PBE0 run on cubic aluminum phosphide finished: theoretical smallest direct gap = 4.949 eV; vs measured: smallest direct gap 3.62 eV (zincblende, 300 K, excitonic gap, photoluminescence)
GW (G₀W₀@PBE) run on cubic perovskite rubidium zinc fluoride, +1.5% biaxial strain in the (111) plane finished: theoretical smallest direct gap = 7.698 eV
HSE06@PBE run on orthorhombic MgZnGeO₄ (space group Imma), +2% uniaxial strain along [100] finished: theoretical smallest direct gap = 3.816 eV
r2SCAN meta-GGA run on tetragonal Hf₃ZrO₈ (space group P4̄m2) finished: theoretical smallest direct gap = 4.951 eV
GLLB-SC run on WMoSe₄, 2D form finished: theoretical smallest direct gap = 2.154 eV
HSE06@PBE run on anti-K2NiF4-type Ca₄P₂O finished: theoretical smallest direct gap = 2.524 eV
HSE06 hybrid DFT run on tetragonal Cs₃BrI₂ (space group P4/mmm), +0.5% biaxial strain in the (001) plane finished: theoretical smallest direct gap = 5.069 eV
mBJ run on h-scandium nitride (space group P6₃/mmc) finished: theoretical smallest direct gap = 2.131 eV; vs measured: ScN (rock-salt, Fm-3m): smallest direct gap 2.1 eV
vdW-DF2 run on trigonal Ga₄TeSeS₂ (space group P3m1) finished: theoretical smallest direct gap = 0.226 eV
HSE06@PBE run on GaAlO3 (space group R-3c), on the lattice of InAlO3 finished: theoretical smallest direct gap = 3.666 eV; vs measured: GaAlO3 (alloy, R-3c): band gap 6.45 eV (film, XPS energy-loss onset)
HSE03 run on scheelite-type thorium germanate finished: theoretical smallest direct gap = 5.827 eV
WC run on trigonal InScN₂ (space group P3m1), on the lattice of InGaN2 finished: theoretical smallest direct gap = 1.710 eV